DFT results

When KMn2CuAs2 (space group I41md) is calculated with r2SCAN meta-GGA, the magnetic moment is 0.00 μB per atom.
When LiAgO (space group I4/mmm) is calculated with r2SCAN+rVV10, the density is 5.58 g/cm³, the energy above competing phases is 9 meV/atom and the cohesive energy is 3.67 eV/atom.
When CrSbO4 (space group P-421m) is calculated with r2SCAN+U+rVV10, the volume is 10.8 Å³ per atom.
We ran the Bethe-Salpeter equation (on r2SCAN's bands) on AgAuF4 (space group I4/mcm) and found that its binding energy of the lowest singlet exciton by the Bethe-Salpeter equation is 2.114 eV, its height of the first bright exciton above the lowest singlet is 1156 meV, its total oscillator strength of the first bright exciton is 0.16 per nm³, its best-polarised oscillator strength of the first bright exciton is 0.2 per nm³ and its height of the lowest singlet exciton above the lowest triplet is 453.1 meV.
When Na2OsTaO6 (space group R-3) is calculated with a learned potential, on a structure that the potential relaxed and DFT didn't, the volume by a learned potential, on a structure that it relaxed and DFT didn't is 11.36 Å³ per atom, the formation energy by a learned potential, on a structure that it relaxed and DFT didn't is -2.109 eV per atom and the energy above rivals by a learned potential, on a structure that it relaxed and DFT didn't is 23 meV per atom.
We ran r2SCAN meta-GGA on Ba2AuUO6 (space group I4/m) and found that its formation energy is -2.63 eV per atom.
We ran r2SCAN meta-GGA on Th13Co8Au6Pb13 (space group R3) and found that its density is 12.05 g/cm³, its energy above competing phases is 22 meV/atom and its cohesive energy is 4.74 eV/atom.
When Cu2WSe4 (space group I-42m) is calculated with DFT (PBE), the magnetic moment is 0.00 μB per atom.
When VRu2Be (space group Fm-3m) is calculated with r2SCAN meta-GGA, the volume is 12.1 Å³ per atom.
When CsVBr3 (space group P63/mmc) is calculated with r2SCAN+U+rVV10, the formation energy is -1.62 eV per atom.
When CoPa2O6 (space group Pbcn) is calculated with r2SCAN+U, the density is 9.22 g/cm³ and the energy above competing phases is -34 meV/atom.
We ran r2SCAN meta-GGA on Ni4PdPt (space group Amm2) and found that its magnetic moment is 0.67 μB per atom.
When Sr4CoO5 (space group R-3m) is calculated with r2SCAN+U, the magnetic moment is 0.00 μB per atom.
We ran DFT (PBE) on HoTl (space group Pm-3m) and found that its volume is 27.1 Å³ per atom. Experiment gives it a volume of 26.05 Å³/atom (diffraction).
When Ba2CrMoO6 (space group Fm-3m) is calculated with r2SCAN meta-GGA, the magnetic moment is 0.20 μB per atom.
We ran r2SCAN meta-GGA on Rb2InAlH4 (space group Pmma) and found that its formation energy is -0.24 eV per atom.
When Sm2Ti2O5S2 (space group I4/mmm) is calculated with r2SCAN meta-GGA, the density is 5.32 g/cm³ and the energy above competing phases is -41 meV/atom.
When MgAu2O4 (space group I41/a) is calculated with r2SCAN+rVV10, the computed least direct gap is 1.76 eV.
We ran HSE06+D3 on gamma′-GaSe and found that its magnetic moment is 0.00 μB per atom.
We ran r2SCAN meta-GGA on BaCoS2 (space group Pmmn) and found that its density is 4.73 g/cm³, its energy above competing phases is 60 meV/atom and its cohesive energy is 4.58 eV/atom.
We ran r2SCAN with spin-orbit coupling, self-consistent on FeRhO3 (space group R-3) and found that its self-consistent anisotropy constant K in r2SCAN is 0.35 MJ/m³ and its self-consistent anisotropy energy per magnetic atom in r2SCAN is 0.114 meV.
We ran r2SCAN meta-GGA on Fe3Ir3Ga2 (space group R-3m) and found that its formation energy is -0.31 eV per atom.
When BaBe2N2 (space group P4/mbm) is calculated with HSE06 hybrid DFT, the computed least direct gap is 1.47 eV.
When TiRh3 (space group P63/mmc) is calculated with DFT (PBE), the formation energy is -0.61 eV per atom.
When Ag2CrO2 (space group P-3m1) is calculated with PBEsol+DMFT at 600 K, paramagnetic, the mass enhancement by DMFT is 2.2, the electronic heat capacity coefficient γ by DMFT, per formula unit is 33.4 mJ/(mol K²), the largest instantaneous local moment along one axis by DMFT is 3.04 μB, the paramagnet's largest lasting local moment along one axis by DMFT is 2.9 μB and the paramagnet's gap by DMFT is 0.0 eV.
We ran DFT (PBE) on Rh2NbIn (space group Fm-3m) and found that its formation energy is -0.35 eV per atom.
We ran optB86b-vdW on PdCl (space group Cmcm) and found that its computed band gap is 0.00 eV.
We ran r2SCAN+rVV10 on La2PdSe4 (space group P21/c) and found that its density is 6.60 g/cm³, its energy above competing phases is 15 meV/atom and its cohesive energy is 5.16 eV/atom.
We ran r2SCAN+U on FeTiO3 (space group Cc) and found that its largest altermagnetic splitting is 0.07 eV, its mean altermagnetic splitting is 0.019 eV and its lead of the best altermagnetic order over the best other is 2.0 meV per magnetic atom.
We ran r2SCAN meta-GGA on KBaNbTcO6 (space group F-43m) and found that its formation energy is -2.60 eV per atom.
We ran r2SCAN meta-GGA on Zr5Sn3Si (space group P63/mcm) and found that its formation energy is -0.77 eV per atom.
We ran r2SCAN+U on Cr3O8 (space group P-1) and found that its largest atomic moment is 1.62 μB, its magnetisation is 0.00 T and its lead of parallel spins over the best other order is -6 meV per magnetic atom.